Computed values

Ti6Al2N [I4/mmm] by r²SCAN => bulk modulus B_0 143 GPa
Rb4NaVWO4F8 [Cm] by r²SCAN+rVV10 => bulk modulus B_0 39 GPa
B33 ZrCo by r²SCAN+rVV10 => bulk modulus B_0 132 GPa; vs experiment: ZrCo (Pm-3m): bulk modulus 140 GPa (polycrystal, 296 K, ultrasonic)
Y7ThB16 [P6/mmm] by r²SCAN => bulk modulus B_0 163 GPa